Simulation summary

Task: estimate the PBEsol+DMFT result for a thin (110)-oriented layer of FePd₂Zn (approximately 8 Å thick).
Answer: calculated band gap 0.00 eV

Q: What does r2SCAN give for the (11-20) surface of Ba2PtPdGa6 (R-3m) (13.1 Å film)?
A: The nearest-neighbor distance averaged over all atoms is 2.666 Å, the slab thickness between the outermost nuclei is 12.21 Å and the closest atom–atom distance is 2.406 Å.

Task: estimate the PBEsol result for neutral Eu_{Mg} in EuMg₂H₆ (P4/mmm) (36 atoms per supercell) (remark: doubtful: the result may have an error that comes from the set-up or the analysis).
Answer: average outward breathing displacement of the defect's nearest neighbours 0.153 Å

Task: estimate the SOGGA11 result for Hf substituting for Sr in SrCoGa5 (P4/mmm) (1 in 4).
Answer: electronic density of states near the Fermi level (within about 0.4 eV) 0.368 states/eV per atom

Task: estimate the PBEsol result for BaNiZnGe₂ (F222).
Answer: volume per atom 19.6 Å³/atom

Task: estimate the PBEsol result for neutral V_{K} in K₄Ta₃NbO₁₂ (Im-3m) (40-atom simulation cell, with respect to the elemental phases).
Answer: E_f 4.43 eV

Q: What does LDA give for Ge₆AsNO₈F₆ (R3) (remark: doubtful: it includes the strain energy of another functional's geometry)?
A: The ΔHf is -1.58 eV per atom.

In experiments on Ga2Te5 (I4/m), the smallest direct gap is 1.36 eV (film, optical absorption corrected for scattering).
Task: estimate the optB88-vdW result for Ga2Te5 (I4/m).
Answer: calculated widest gap in the density of states around EF 1.034 eV and calculated HOMO-LUMO gap 1.034 eV

Q: What does r2SCAN give for MgY2Sc (P4/mmm)?
A: The volume per atom is 28.6 Å³/atom.

Q: What does optB86b-vdW give for a (10-10)-oriented Fe₃As surface (P6₃/mmc) (13.0 Å thin film)?
A: The magnetization M is 1.60 μB/atom.

Task: estimate the MACE-MPA-0 (machine-learned potential) result for a neutral C vacancy (site 1 of 3) in CrTi3C3N (Cm) (32-atom cell, from the pure elements) (remark: doubtful).
Answer: E_f 0.81 eV

Q: What does HSE06 give for a (110)-oriented ZrRuFeSn surface (F-43m) (11.1 Å thin film)?
A: The maximum spin magnetic moment on a single atom is 2.776 μ_B.

Task: estimate the r2SCAN+D3(BJ) result for PdPt₂NiS₈ (C2/m).
Answer: mixing energy relative to Pt₃NiS₈ and Pd₃NiS₈ in the R-3m structure -0.26 meV per atom

Task: estimate the r2SCAN result for Si_{Sb} (site 2 of 3) in La₂Pd₃AuSb₄ (C222) (1/12 substitution).
Answer: substitution energy E_sub -0.06 eV

Task: estimate the r2SCAN+D3(BJ) result for Bi substituting for Se (site 4 of 5) in In2Se5 (P1) (1 in 20).
Answer: calculated widest gap in the density of states around EF 1.031 eV and calculated HOMO-LUMO gap 0.000 eV

Task: estimate the HSE06 result for neutral Hᵢ in Zn₂SnSi₂O₈ (C2/m) (26 atoms per supercell).
Answer: calculated widest gap in the density of states around EF 2.862 eV and calculated HOMO-LUMO gap 0.000 eV

Task: estimate the PET-OMat-S (machine-learned potential) result for CaIn₂Ge₂ (P-3m1) (remark: without LO-TO splitting).
Answer: ω_max(Γ) 172 cm^-1

Q: What does r2SCAN+SOC give for a (11-20)-oriented Y₃AuZn₂ surface (P-3m1) (10.0 Å thin film)?
A: The electronic density of states near the Fermi level (within about 0.2 eV) is 0.637 states/eV per atom.

Task: estimate the PBEsol+DMFT result for Hf₅ZrV₂N₈ (P4mm).
Answer: largest long-lived d-shell local moment in the paramagnetic state 1.699 μ_B and maximum instantaneous local moment of a d shell 2.267 μ_B

Task: estimate the PBEsol result for a thin (010)-oriented layer of Ca₂PdAu (film thickness ~9 Å, plane indexed on the ordered lattice, Pt replacing the outermost Au atoms).
Answer: vacuum work function 3.16 eV

Task: estimate the PBEsol result for a (010)-oriented Li₂UTe₃ surface (C2/m) (12.7 Å thin film).
Answer: magnetization M 0.33 μB/atom

Q: What does LDA give for a (010)-oriented Ba₃SnCl₂ surface (Immm) (9.9 Å thin film)?
A: The electronic density of states near the Fermi level (within about 0.2 eV) is 0.436 states/eV per atom.

Q: What does AM05 give for neutral V_{Rh} in Mg₂ZrRh (F-43m) (32 atoms per supercell)?
A: The electronic density of states near the Fermi level (within about 0.4 eV) is 0.785 states/eV per atom.

Task: estimate the PBEsol result for a (110)-oriented B2 GdCu surface (12.2 Å thin film).
Answer: electronic density of states near the Fermi level (within about 0.2 eV) 1.101 states/eV per atom, electron spin polarization in an energy window around EF -12.74 % and maximum spin magnetic moment on a single atom 7.018 μ_B

Task: estimate the r2SCAN result for a neutral In vacancy in ZnBiInS4 (Imma) (28-atom cell).
Answer: average outward breathing displacement of the defect's nearest neighbours -0.024 Å and largest displacement of a host atom 0.524 Å

Task: estimate the r2SCAN result for O_{N} in Co₃CdN (Pm-3m) (1/7 substitution) (remark: doubtful: the cells may differ in a second way, such as a distortion that only some of them made, so their differences needn't come from the stated change).
Answer: total magnetization of the cell 27.93 μ_B and maximum spin magnetic moment on a single atom 1.369 μ_B

Q: What does LDA give for the (100) surface of ZnTiO₃ (zinc metatitanate) (P-1) (9.9 Å thin film)?
A: The surface energy γ is 0.60 J/m2.

Task: estimate the HSE06 result for neutral Hfᵢ in Sc₂Hf₂Zr (R-3m) (35-atom simulation cell, with respect to the elemental phases) (remark: doubtful: it includes the strain energy of another functional's geometry).
Answer: E_f 2.60 eV

Q: What does r2SCAN give for Cd_{In} (next to 3 Cu, 3 In and 8 Ni) in Ni₅Cu₃In₄ (P3m1) (1/12 substitution)?
A: The substitution energy E_sub is 0.40 eV.

Task: estimate the PBEsol result for Cs3RbSn4Bi4 (Cm).
Answer: volume per atom 41.7 Å³/atom

Task: estimate the PBEsol result for a (11-20)-oriented YAu₂In surface (P6₃/mmc) (9.4 Å thin film).
Answer: surface energy γ 1.16 J/m2

Task: estimate the MACE-MPA-0 (machine-learned potential) result for Hf8Ni3Ge (P422).
Answer: arithmetic mean of the Voigt and Reuss shear moduli 40.48 GPa, Hill Young's modulus EH 110.2 GPa, maximum zone-centre vibrational frequency of the computational cell 199.4 cm^-1, mixing energy relative to Hf₂Ge and Hf₂Ni in the I4/mcm structure 18.26 meV per atom, Voigt-Reuss-Hill Poisson ratio ν_VRH 0.361 and longitudinal wave speed cL in a polycrystal 3.846 km/s